| Compound | Space group | Theory | Average volume per atom [Å³/atom] | experiment |
|---|---|---|---|---|
| PbHfS3 | R-3c | r²SCAN | 23.3 | PbHfS3 (Pnma): volume 23.40 Å³/atom (diffraction) |